Simulation summary

Formula, Symmetry, Case, measured, Functional, Remark, Result
matlockite-type BiOBr, -, "under uniaxial strain of +1.5% in the [100] direction, other dimensions fixed", "unstrained BiOBr (P4/nmm): smallest direct gap = 3.0 eV (293 K, optical absorption)", HSE03, -, calculated minimum vertical band gap 2.982 eV
FeCoS2, "Imm2, #44", -, -, PBE, -, density of states within about 0.2 eV of the Fermi energy 0.736 states/eV per atom
B2 CoFe, -, -, volume = 11.66 Å³/atom (diffraction), PBE, -, volume per atom 11.6 Å^3/atom
LiMg6InO8, "P4/mmm, #123", "(110) in-plane biaxial strain of +1.5%, no out-of-plane cell relaxation", -, PBE, -, average distance from each atom to its closest neighbor 2.112 Å; minimum first-shell distance around Mg 2.023 Å; first-shell Mg bond distance (max.) 2.383 Å
NbPtTe4, "P2/m, #10", -, -, r²SCAN+rVV10, -, density of states within about 0.2 eV of the Fermi energy 0.604 states/eV per atom
SbBN2, "Cmm2, #35", -, -, rev-vdW-DF2, -, ΔHf 0.24 eV/atom
Ag4AsI, "I4/mmm, #139", -, -, PBE, doubtful, unit-cell parameter c 8.091 Å
Zn2SeTe, P3m1, -, -, PBE+D3(BJ), -, volume per atom 25.7 Å^3/atom
PbV2O6, "C2/m, #12", (001)-plane biaxial strain: +1.5%, unstrained PbV2O6 (Pnma): band gap = 2.6 eV, PBE, -, calculated minimum vertical band gap 2.078 eV
LaKO2, "R-3m, #166", 10 GPa, LaKO2 (R-3m) at ambient pressure: volume = 18.49 Å³/atom (diffraction), PBEsol, -, volume per atom 19.4 Å^3/atom
Pb2TiSnO6, "I4mm, #107", -, -, MACE-MPA-0 (machine-learned potential), -, wavenumber of the lowest-lying optical phonon at the Brillouin zone centre (negative if imaginary) -73.71 cm-1
PbSi5Ge6, "P3m1, #156", +1.5% [0001] uniaxial strain, -, PBE, -, volume per atom 23.7 Å^3/atom
Ba2PbGeF12, "C2/m, #12", -4.5% [010] uniaxial strain, -, LDA, -, calculated minimum vertical band gap 3.227 eV
PbSiGe2, "R3m, #160", -, -, PET-OMAD-S (machine-learned potential), -, GH 19.63 GPa; E_VRH 52.42 GPa; elastic stiffness c11 80.31 GPa; elastic stiffness c12 39.80 GPa; elastic stiffness c13 36.61 GPa; elastic stiffness c33 89.80 GPa
RuNiGeSi, "P21/m, #11", -, -, PBE, -, volume per atom 13.8 Å^3/atom
CaPbSn2O6, "P4/mmm, #123", -, -, PBE, -, K0 147 GPa